DFT results

Formula, Symmetry, measured, Functional, Remark, K0 [GPa]
Hf1 N2 Nb1, #187, -, PET-OMAD-S (machine-learned potential), -, 264
Al4 Co2 Ni1 Pt1, #123, -, PET-OMat-S (machine-learned potential), -, 172
ordered Mg0.25Cd0.25Zn0.5O, #8, -, MACE-MPA-0 (machine-learned potential), -, 107
ordered In1.5Al0.5O3, #146, -, MACE-MPA-0 (machine-learned potential), -, 165
Hf1 Zr5, #191, -, PET-OMAD-S (machine-learned potential), -, 89
ordered Hf0.5Zr0.5N, #6, -, PET-OMat-S (machine-learned potential), -, 243
Ge1 In1 O7 Sc1 Si1, #1, -, PBE, -, 139
K2Na3Ag3Se4, Cm, -, SevenNet-0 (machine-learned potential), -, 19
Al1 Ga1 In1 O6 Sc1, #146, -, r2SCAN, -, 208
Au1 Cs1 O1, #139, -, SevenNet-l3i5 (machine-learned potential), -, 23
Al4 Ba1 Ge4 Zr1, #10, -, SevenNet-l3i5 (machine-learned potential), doubtful: it relaxed to a cell whose proportions differ from the given one's by over 8%, 66
Ir3Te5Se, Cm, -, PET-MAD-S 1.6 (machine-learned potential), -, 89
Mg1 Mn1 Mo2 N4, #164, -, SevenNet-0 (machine-learned potential), -, 252
PtS, P42/mmc, -, PBEsol, -, 149
Ti4MoW3C4N4, P3m1, -, MACE-MPA-0 (machine-learned potential), -, 291
ordered W0.25Mo0.75SeTe, #187, -, rev-vdW-DF2, -, 45
Al1 As2 Ga1 In4 P4, #21, -, GFN1-xTB (tight binding), -, 66
sodium cuprate(III) (NaCuO2), #12, -, r2SCAN+D3(BJ)-ATM, -, 77
ordered Zn0.25Cd0.75S, #215, -, PBE, -, 57
Al2 Cu1 Ni1, #123, -, PBE, -, 139
Al6AsP2Sb3, Pmm2, -, PET-OMat-S (machine-learned potential), -, 60
anatase titanium(IV) oxide, -, bulk modulus = 183 GPa (anatase), PBE, -, 181
lithium gallium ditelluride (LiGaTe2), #160, -, PET-OMat-S (machine-learned potential), -, 23
MgZn4S5, R3m, -, PET-OMat-S (machine-learned potential), -, 66
ordered Ta0.5Nb0.5As0.5P0.5, #44, -, PET-MAD-S 1.6 (machine-learned potential), -, 163
C1 Ge4 Si5, #160, -, MACE-MPA-0 (machine-learned potential), -, 79
B4 S7 Sr1, #31, -, MACE-MPA-0 (machine-learned potential), -, 67
ThSiO4, I41/amd, -, MACE-MPA-0 (machine-learned potential), -, 157
SnSi2Ge3, Imm2, -, PBEsol, -, 71
diamond-cubic germanium, #227, bulk modulus = 75.8 GPa (diamond cubic), LDA, -, 73
Ge6 Nb1 Ta2, #21, -, PET-MAD-S 1.6 (machine-learned potential), -, 140
O8 Si1 Sn2 Ti1, #6, -, MACE-MPA-0 (machine-learned potential), -, 197